First-principles data

crystal; space group; system; method; remark; result; measured
B2 TiZn; Pm-3m; started as CsCl type; DFT-PBE; -; E_f -0.19 eV atom⁻¹; -
Si2N2O; Cmc21; -1.5% biaxial strain in the (010) plane; PBE+D3(BJ); -; calculated E_gap 6.25 eV; -
Pt₄S₅Te₂Se; -; two-dimensional structure; DFT-PBE; -; "⟨d_NN⟩ 2.452 angstrom; vertical distance between the top and bottom atoms 3.026 angstrom; unit-cell edge length a 3.688 angstrom; cell length b 12.78 angstrom; mean bond length between the Pt site and its 6 nearest neighbours 2.495 angstrom"; -
LiMnO2; Pmmn; +1.5% biaxial strain in the (010) plane; LDA+U; -; maximum spin magnetic moment on a single atom 3.679 μB; LiMnO2 (Pmmn): ordered moment = 3.69 μB (for Mn, at 11 K, by neutron diffraction, on a powder)
monoclinic Ti₅NbC₃N₃; Cm, no. 8; uniaxial strain ε = -2.4% along [100]; PET-OMat-S (machine-learned potential); -; V/N 10.0 Å3/atom; -
tetragonal zirconium(IV) selenide; P4₂/nmc, no. 137; -; DFT-PBEsol; -; V/N 23.3 Å3/atom; -
Pt2CdSe3; P-3m1; -; DFT-PBE; -; DOS near E_F (about ±0.4 eV) 0.150 states/eV per atom; -
4H-Ag; P63/mmc; -; EAM (force field); -; "Voigt–Reuss–Hill shear modulus 29.77 GPa; E_Hill 81.54 GPa; elastic tensor component C11 150.6 GPa; elastic tensor component C12 92.61 GPa; elastic tensor component C13 70.55 GPa; elastic tensor component C33 168.3 GPa"; "Ag (Fm-3m): shear modulus = 29 GPa (polycrystal, cast block, average over directions, torsion); Ag (fcc, Fm-3m): Young's modulus = 80 GPa"
trigonal ordered Ga₀.₅Al₀.₅As; P3m1, no. 156; P = 0.5 GPa; PET-OMat-S (machine-learned potential); -; V/N 23.5 Å3/atom; -
tetragonal Sr₂ZrSnO₆; P4/mmm, no. 123; P = 6 GPa; GW (G₀W₀@PBE); -; calculated E_gap 4.45 eV; -
hexagonal SrIn₂SbP; P6₃mc, no. 186; -; MACE-MPA-0 (machine-learned potential); -; "elastic tensor component C44 21.80 GPa; VRH Poisson's ratio 0.285; speed of sound (longitudinal, polycrystalline) 3.596 km s⁻¹; v_t (polycrystal) 1.971 km s⁻¹; Debye temperature (elastic) 208.3 K"; -
AlB3N4; Imm2; -; GFN1-xTB (tight binding); doubtful: it relaxed to a cell whose proportions differ from the given one's by over 8%; harmonic mean of the directional hole effective masses 1.350 m₀; -
4H-ZnS; P63mc; started as P63mc (form 2); DFT-PBE; -; calculated lowest direct bandgap 2.045 eV; band gap = 3.85 eV (4H)
rhombohedral ordered Sc₀.₇₅Al₀.₂₅N; R3̄m, no. 166; uniaxial strain ε = +2% along [112̄0]; DFT-PBEsol; doubtful: the gap is so narrow that the bands may be crossed or inverted; calculated lowest direct bandgap 1.411 eV; -
monoclinic Ag₃In₃Bi₂; Pm, no. 6; P = 3 GPa; DFT-PBEsol; -; V/N 22.6 Å3/atom; -
rhombohedral Co₃Sn₂S₂; R3̄m, no. 166; treated as non-magnetic; DFT-r2SCAN; doubtful: it includes the strain energy of another functional's geometry; energy difference ΔE relative to the calculation started from ferromagnetic (FM) order 52.06 meV per Co atom; -
trigonal Si₂SeCTe₅; P3m1, no. 156; P = 4 GPa; DFT (LDA); -; calculated E_gap 0.00 eV; -
naquite (iron monosilicide); -; (111)-plane biaxial strain: -2%; GW (G₀W₀@PBE); -; calculated lowest direct bandgap 0.264 eV; unstrained FeSi (cubic FeSi (B20), P213): smallest direct gap = 0.07 eV (single crystal, 7 K, spectroscopic ellipsometry)
tetragonal LaBiAl₂O₆; I4̄2m, no. 121; -; MACE-MPA-0 (machine-learned potential); -; V/N 11.2 Å3/atom; -
trigonal Cu₅Pb₂O₆; P3̄1m, no. 162; -; DFT (LDA); -; V/N 12.8 Å3/atom; -
NiAs-type molybdenum mononitride; -; ε = -4.5% along [11̄00], all other strain components zero; LAK; -; "DOS near E_F (about ±0.2 eV) 0.454 states/eV per atom; average electron speed at the Fermi level 7.158 10⁵ m/s"; -
Pb2ZrTiO6; P4/mmm; -; SevenNet-0 (machine-learned potential); -; V/N 13.7 Å3/atom; -
hexagonal cobalt monoaluminide; P6₃/mmc, no. 194; -; DFT-PBE; -; "Drude ħω_p (c-axis component) 6.950 eV; orientation-averaged ρλ product 8.128 10⁻¹⁶ Ω m²; product of resistivity and electron mean free path in the ab plane 10.83 10⁻¹⁶ Ω m²; ρλ figure of merit for c-axis transport 5.421 10⁻¹⁶ Ω m²"; -
rhombohedral SnSb₂Se₂Te₂; R3m, no. 160; uniaxial strain ε = +1% along [11̄00]; rev-vdW-DF2; -; "cell length c 40.01 angstrom; theoretical density 6.167 g/cm3; ⟨d_NN⟩ 2.938 angstrom; minimum first-shell coordination distance d_min of Se 2.841 angstrom; distance from selenium to the furthest atom in its first coordination sphere 3.242 angstrom; average strain perpendicular to the loading direction -0.333 %"; -